[HSE06] CrP4O12 [C2/c]: high-frequency dielectric constant ε∞ = 4.37, refr. index = 2.09, double refraction = 0.788, sub-bandgap reflectance = 0.124, clamped-ion polarisability = 27.3 Å³ per formula unit
[HSE06] ditantalum pentoxide [Cm]: high-frequency dielectric constant ε∞ = 4.48, refr. index = 2.12, double refraction = 0.178, sub-bandgap reflectance = 0.128, clamped-ion polarisability = 11.5 Å³ per formula unit; vs lab value: Ta2O5 (phase not stated): electronic permittivity 4.84 (from refractive index squared), refractive index 2.28 (at 400 nm)
[r2SCAN] Na2ZnB6O11 [C2/c]: high-frequency dielectric constant ε∞ = 2.49, ionic dielectric constant = 4.18, refr. index = 1.58, double refraction = 0.088, sub-bandgap reflectance = 0.050, clamped-ion polarisability = 16.6 Å³ per formula unit
[r2SCAN+U and HSE06] BaTb2NiO5 [Immm]: high-frequency dielectric constant ε∞ = 4.15, ionic dielectric constant = 17.9, refr. index = 2.04, double refraction = 0.037, sub-bandgap reflectance = 0.117, clamped-ion polarisability = 15.2 Å³ per formula unit
[HSE06] CsLiCl2 [C2/c]: high-frequency dielectric constant ε∞ = 2.46, refr. index = 1.57, double refraction = 0.020, sub-bandgap reflectance = 0.049, clamped-ion polarisability = 9.02 Å³ per formula unit
[r2SCAN] rhombohedral neodymium oxide fluoride: high-frequency dielectric constant ε∞ = 3.37, ionic dielectric constant = 9.05, refr. index = 1.84, double refraction = 0.074, sub-bandgap reflectance = 0.087, clamped-ion polarisability = 4.73 Å³ per formula unit; vs lab value: NdOF (phase not stated): refractive index 1.82 (at 589 nm)
[r2SCAN] CaCO3-IIIb [P-1]: high-frequency dielectric constant ε∞ = 2.73, ionic dielectric constant = 5.33, refr. index = 1.65, double refraction = 0.182, sub-bandgap reflectance = 0.060, clamped-ion polarisability = 5.09 Å³ per formula unit; vs lab value: CaCO3 (R-3c): electronic permittivity 2.17 (along c, infrared reflectance); CaCO3 (calcite): refractive index 1.658 (at 589 nm, one index of a birefringent crystal); CaCO3 (calcite, R-3c): size of the birefringence 0.17 (visible)
[HSE06] SrMnRhO6 [P312]: high-frequency dielectric constant ε∞ = 8.19, refr. index = 2.86, double refraction = 1.080, sub-bandgap reflectance = 0.232, clamped-ion polarisability = 19.9 Å³ per formula unit
[HSE06] AgCu2PS4 [I-42m]: high-frequency dielectric constant ε∞ = 6.77, refr. index = 2.60, double refraction = 0.016, sub-bandgap reflectance = 0.198, clamped-ion polarisability = 23.1 Å³ per formula unit
[r2SCAN] Ag2Nb4O11 [Cc]: high-frequency dielectric constant ε∞ = 6.09, ionic dielectric constant = 139, refr. index = 2.47, double refraction = 0.126, sub-bandgap reflectance = 0.179, clamped-ion polarisability = 31.3 Å³ per formula unit
[r2SCAN and r2SCAN+rVV10] BiInS3 [Ama2]: high-frequency dielectric constant ε∞ = 8.02, ionic dielectric constant = 13.4, refr. index = 2.83, double refraction = 0.529, sub-bandgap reflectance = 0.229, clamped-ion polarisability = 21.0 Å³ per formula unit
[HSE06] Zn(NH3)CO3 [Pna21]: high-frequency dielectric constant ε∞ = 2.37, refr. index = 1.54, double refraction = 0.081, sub-bandgap reflectance = 0.045, clamped-ion polarisability = 6.83 Å³ per formula unit
[r2SCAN] Bi3O3(AsO4) [R3m]: high-frequency dielectric constant ε∞ = 4.96, ionic dielectric constant = 20.5, refr. index = 2.23, double refraction = 0.113, sub-bandgap reflectance = 0.145, clamped-ion polarisability = 23.2 Å³ per formula unit
[HSE06] dititanium trisulfate [P-1]: high-frequency dielectric constant ε∞ = 2.72, refr. index = 1.65, double refraction = 0.027, sub-bandgap reflectance = 0.060, clamped-ion polarisability = 20.2 Å³ per formula unit
[HSE06] double perovskite Ba2MnMoO6: high-frequency dielectric constant ε∞ = 4.71, refr. index = 2.17, double refraction = 0.000, sub-bandgap reflectance = 0.136, clamped-ion polarisability = 18.2 Å³ per formula unit
[r2SCAN] lanthanum tantalum oxynitride [Fmmm] (remark: has imaginary modes): high-frequency dielectric constant ε∞ = 10.1, refr. index = 3.17, double refraction = 0.651, sub-bandgap reflectance = 0.271, clamped-ion polarisability = 11.8 Å³ per formula unit, highest polar longitudinal optical phonon frequency = 748 cm^-1
[r2SCAN] calcium titanium trioxide [Imma] (remark: has imaginary modes): high-frequency dielectric constant ε∞ = 5.63, refr. index = 2.37, double refraction = 0.012, sub-bandgap reflectance = 0.166, clamped-ion polarisability = 8.11 Å³ per formula unit, highest polar longitudinal optical phonon frequency = 799 cm^-1; vs lab value: CaTiO3 (Pnma): electronic permittivity 5.7 (single crystal, infrared reflectivity fit); CaTiO3 (perovskite, orthorhombic, Pnma): refractive index 2.3 (single crystal, at 589 nm, mean of the principal indices), size of the birefringence 0.002 (single crystal, at 589 nm)
[r2SCAN+U and HSE06] lead cobalt tungstate [C2/m]: high-frequency dielectric constant ε∞ = 6.00, refr. index = 2.45, double refraction = 0.066, sub-bandgap reflectance = 0.177, clamped-ion polarisability = 19.1 Å³ per formula unit, highest polar longitudinal optical phonon frequency = 694 cm^-1
[r2SCAN and r2SCAN+rVV10] MgZnSe2 [I-42d]: high-frequency dielectric constant ε∞ = 5.17, ionic dielectric constant = 2.70, refr. index = 2.27, double refraction = 0.019, sub-bandgap reflectance = 0.151, clamped-ion polarisability = 13.4 Å³ per formula unit
[HSE06] C4H10CdCl4F6N2 [C2/c]: high-frequency dielectric constant ε∞ = 2.45, refr. index = 1.56, double refraction = 0.056, sub-bandgap reflectance = 0.048, clamped-ion polarisability = 25.0 Å³ per formula unit
[HSE06] K2Na4Be2O5 [P42/mnm]: high-frequency dielectric constant ε∞ = 2.52, refr. index = 1.59, double refraction = 0.000, sub-bandgap reflectance = 0.052, clamped-ion polarisability = 14.0 Å³ per formula unit
[HSE06] Rh2O3(II)-type gallium sesquioxide: high-frequency dielectric constant ε∞ = 4.02, refr. index = 2.01, double refraction = 0.011, sub-bandgap reflectance = 0.112, clamped-ion polarisability = 5.62 Å³ per formula unit; vs lab value: Ga2O3 (C2/m): refractive index 1.92 (at 589 nm); Ga2O3 (β, C2/m): electronic permittivity 3.6
[HSE06] Ba7MnFe6F34 [C2/m]: high-frequency dielectric constant ε∞ = 2.37, refr. index = 1.54, double refraction = 0.009, sub-bandgap reflectance = 0.045, clamped-ion polarisability = 54.9 Å³ per formula unit
[r2SCAN] magnesium cobalt sulfide [Fd-3m]: high-frequency dielectric constant ε∞ = 10.7, ionic dielectric constant = 1.28, refr. index = 3.27, double refraction = 0.000, sub-bandgap reflectance = 0.283, clamped-ion polarisability = 21.2 Å³ per formula unit
[r2SCAN and HSE06] AgHfSi2O7 [C2]: high-frequency dielectric constant ε∞ = 4.00, refr. index = 2.00, double refraction = 0.270, sub-bandgap reflectance = 0.111, clamped-ion polarisability = 16.0 Å³ per formula unit, highest polar longitudinal optical phonon frequency = 1126 cm^-1
[r2SCAN] KGaAs2O7 [P-1] (remark: has imaginary modes): high-frequency dielectric constant ε∞ = 2.92, refr. index = 1.71, double refraction = 0.043, sub-bandgap reflectance = 0.069, clamped-ion polarisability = 14.2 Å³ per formula unit, highest polar longitudinal optical phonon frequency = 975 cm^-1
[r2SCAN] Ag2Hf(PO4)2 [P-3]: high-frequency dielectric constant ε∞ = 3.12, ionic dielectric constant = 9.01, refr. index = 1.77, double refraction = 0.007, sub-bandgap reflectance = 0.077, clamped-ion polarisability = 18.2 Å³ per formula unit
[HSE06] CdSnF6 [R-3]: high-frequency dielectric constant ε∞ = 2.13, refr. index = 1.46, double refraction = 0.016, sub-bandgap reflectance = 0.035, clamped-ion polarisability = 7.84 Å³ per formula unit
[r2SCAN+U and HSE06] GaCrO3 [C2/c]: high-frequency dielectric constant ε∞ = 4.09, ionic dielectric constant = 5.12, refr. index = 2.02, double refraction = 0.107, sub-bandgap reflectance = 0.114, clamped-ion polarisability = 6.38 Å³ per formula unit
[HSE06] SrCu4TiO(PO4)4 [P4212]: high-frequency dielectric constant ε∞ = 3.16, refr. index = 1.78, double refraction = 0.006, sub-bandgap reflectance = 0.078, clamped-ion polarisability = 31.8 Å³ per formula unit
[HSE06] Ba3Al2F12 [Pnnm]: high-frequency dielectric constant ε∞ = 2.22, refr. index = 1.49, double refraction = 0.003, sub-bandgap reflectance = 0.039, clamped-ion polarisability = 16.5 Å³ per formula unit
[r2SCAN] Na2Lu2B2TeO10 [P21/c]: high-frequency dielectric constant ε∞ = 3.23, ionic dielectric constant = 6.34, refr. index = 1.80, double refraction = 0.029, sub-bandgap reflectance = 0.081, clamped-ion polarisability = 20.2 Å³ per formula unit